Volume: calculated and measured

C8H8Cl2N4Pd (P-1): calculated: r2SCAN+rVV10 11.16 Å³/atom | lab: 11.57 Å³/atom (150 K, diffraction)
clinopyroxene CaCoSi2O6: calculated: PET-OMat-S (machine-learned potential) 11.5 Å³/atom; PBE+U 11.47 Å³/atom; PBE 11.45 Å³/atom; PBEsol 10.88 Å³/atom; MACE-MPA-0 (machine-learned potential) 11.62 Å³/atom; rigid-ion Morse (force field) 11.29 Å³/atom; r2SCAN+rVV10 10.94 Å³/atom; r2SCAN 10.99 Å³/atom | lab: 11.09 Å³/atom (diffraction); 11.09 Å³/atom (diffraction)
UTe4Br5 (P-1): calculated: r2SCAN+rVV10 35.18 Å³/atom | lab: 35.16 Å³/atom (diffraction)
K2PuCl6 (C2/m): calculated: r2SCAN+rVV10 29.19 Å³/atom; r2SCAN 30.33 Å³/atom; r2SCAN+U 31.19 Å³/atom; PBEsol 30.01 Å³/atom; HSE06 33.72 Å³/atom; MACE-MPA-0 (machine-learned potential) 33.99 Å³/atom; PET-OMat-S (machine-learned potential) 33.9 Å³/atom | lab: 31.14 Å³/atom (diffraction)
Cs2CdCl4 (I4/mmm): calculated: LDA 30.76 Å³/atom | lab: 33.36 Å³/atom (diffraction)
double perovskite Cs2AgSbCl6 (Fm-3m): calculated: PBE 31.88 Å³/atom; SevenNet-0 (machine-learned potential) 32.05 Å³/atom; HSE06 31.41 Å³/atom; LAK 31.42 Å³/atom; PET-OMat-S (machine-learned potential) 31.85 Å³/atom; revPBE+D3(BJ) 31.42 Å³/atom; PET-OMAD-S (machine-learned potential) 29.55 Å³/atom; PBE+D3 31.34 Å³/atom | lab: 30.32 Å³/atom (213 K, diffraction)
CoMoC2O4N2H8 (P21/c): calculated: r2SCAN 9.68 Å³/atom; r2SCAN+rVV10 9.14 Å³/atom | lab: 9.64 Å³/atom (293 K, diffraction)
hexagonal chlorapatite Ca5(PO4)3Cl: calculated: r2SCAN 12.97 Å³/atom | lab: 12.80 Å³/atom (diffraction)
C8H7NO3 (Pc): calculated: r2SCAN+rVV10 8.96 Å³/atom | lab: 9.68 Å³/atom (293 K, diffraction)
Li2CuP (P63/mmc): calculated: PBE 13.57 Å³/atom; HSE06 13.51 Å³/atom; PBEsol 13.14 Å³/atom; optB88-vdW 13.7 Å³/atom; rev-vdW-DF2 13.42 Å³/atom; LDA 12.54 Å³/atom; r2SCAN 13.37 Å³/atom; optB86b-vdW 13.4 Å³/atom | lab: 13.67 Å³/atom (150 K, diffraction)
D019 MoIr3: calculated: r2SCAN 14.38 Å³/atom; SOGGA11 14.48 Å³/atom; PBE 14.64 Å³/atom; PET-OMat-S (machine-learned potential) 14.6 Å³/atom; HISS 13.97 Å³/atom; HSE06 14.14 Å³/atom; PBEsol 14.21 Å³/atom; LDA 13.99 Å³/atom | lab: 14.29 Å³/atom (diffraction)
Tb5C2Br9 (P21/c): calculated: r2SCAN+rVV10 28.26 Å³/atom | lab: 28.65 Å³/atom (293 K, diffraction)
As2Se3 (C2/m): calculated: r2SCAN 25.56 Å³/atom; HSE06+D3 24.12 Å³/atom; LDA 22.2 Å³/atom; PBEsol+D3(BJ) 21.7 Å³/atom; r2SCAN+rVV10 24.18 Å³/atom; HSE06+D3(BJ) 22.29 Å³/atom; RPBE+D3 24.78 Å³/atom; rev-vdW-DF2 23.98 Å³/atom | lab: 23.13 Å³/atom (diffraction)
KBS4O12Cl4 (Cc): calculated: r2SCAN 18.94 Å³/atom | lab: 18.45 Å³/atom (diffraction); 18.45 Å³/atom (diffraction)
RbTbP4O12 (P21/c): calculated: r2SCAN 13.43 Å³/atom | lab: 13.44 Å³/atom (298 K, diffraction)
Er2Te5O13 (P-1): calculated: r2SCAN+rVV10 14.79 Å³/atom | lab: 15.19 Å³/atom (diffraction)